First-principles data

Formula  Symmetry  Case  observed  Method  Remark  Mean atomic volume [Å³ per atom]
SnGe  R-3m  -2% biaxial strain in the (0001) plane  -  PET-OMat-S (machine-learned potential)  -  29.6
orthorhombic ScCu4Ga  #65  -  -  DFT (PBEsol)  -  13.9
trigonal LaMnSbO6  #149  -  -  PBEsol+U  -  13.2
monoclinic antimony sulfobromide (SbSBr)  #12  at 4 GPa  SbSBr (Pnma) at ambient pressure: volume = 26.01 Å³/atom (diffraction)  r2SCAN+D3(BJ)  -  24.1
Hf2SnS3Se3  P3m1  +1.5% biaxial strain in the (0001) plane  -  HSE06+D3(BJ)  -  22.9
orthorhombic Ag2CdSiS4  #31  -  -  DFT (PBEsol)  -  21.5
cubic ordered Mg0.25Zn0.75O  #215  uniaxial strain ε = -4.5% along [001]  -  r2SCAN meta-GGA  -  11.8
trigonal ordered HgSe0.625Te0.375  #156  -  -  DFT (PBEsol)  -  30.9
hexagonal Ti2Sn  #194  -  volume = 17.81 Å³/atom (diffraction)  DFT (PBEsol)  -  17.7
CdHgSe2  I-42d  -  -  HSE06 hybrid DFT  -  29.3
hexagonal AuZn2Al6  #189  -  -  DFT (PBEsol)  -  16.4
monoclinic ordered K0.5Na0.5AgC2N2  #10  at 6 GPa  -  DFT-LDA  -  13.7
tetragonal silver gallium sulfide  -  -  volume = 21.30 Å³/atom (diffraction)  r2SCAN+D3(BJ)  -  21.2
rhombohedral ordered MgSe0.5Te0.5  #166  -  -  SOGGA11  -  23.1
monoclinic ordered Hg0.5Cd0.5Se0.75Te0.25  #6  +1.5% (100) biaxial strain  -  PET-OMAD-S+D3(BJ) (machine-learned potential)  -  29.4
orthorhombic indium monosulfide (InS)  #58  -  volume = 23.29 Å³/atom (diffraction)  PBEsol+D3  doubtful: it relaxed to a cell whose proportions differ from the given one's by over 8%  22.5
hexagonal ZrIrP  #189  -  -  PET-MAD-S 1.6 (machine-learned potential)  -  15.5
orthorhombic Mg2ZnS2Se  #36  -  -  r2SCAN meta-GGA  -  22.7
Sr2HfS4  I4/mmm  -  -  HSE06 hybrid DFT  -  25.7
monoclinic BaSrTeBr2  #10  -  -  MACE-MPA-0+D3(BJ) (machine-learned potential)  -  39.4
orthorhombic La2ZrTaGe2  #71  -  -  r2SCAN+D3(BJ)-ATM+SOC  -  24.1
orthorhombic Hg3SSe2  #36  -  -  optPBE-vdW  -  30.0
triclinic CaSnTe2  #1  -  -  DFT (PBEsol)  -  31.3
trigonal Mg2ZnO3  #156  -  -  vdW-DF2  -  12.6
tetragonal YAlOSe2  #129  -  -  r2SCAN meta-GGA  -  19.2
orthorhombic RbNa2H3  #71  uniaxial strain ε = +0.75% along [001]  -  DFT (PBEsol)  -  18.1
tetragonal BaCuZnGa2  #119  -  -  PET-MAD-S 1.6 (machine-learned potential)  -  21.0
rhombohedral ordered InP0.25As0.25Sb0.5  #160  at 1.5 GPa  -  HSE06 hybrid DFT  -  30.1
h-BN  P63/mmc  +1.2% biaxial strain in the (0001) plane  unstrained BN (P63/mmc): volume = 9.04 Å³/atom (diffraction)  GFN1-xTB (tight binding)  -  9.5
orthorhombic Cu2In  #63  at 4 GPa  -  WC  -  14.4
Mg2Si2PSbAs2  C2  -1.5% biaxial strain in the (001) plane  -  MACE-MPA-0 (machine-learned potential)  -  24.2
orthorhombic LaRhC2  #38  -  -  SevenNet-l3i5 (machine-learned potential)  -  15.2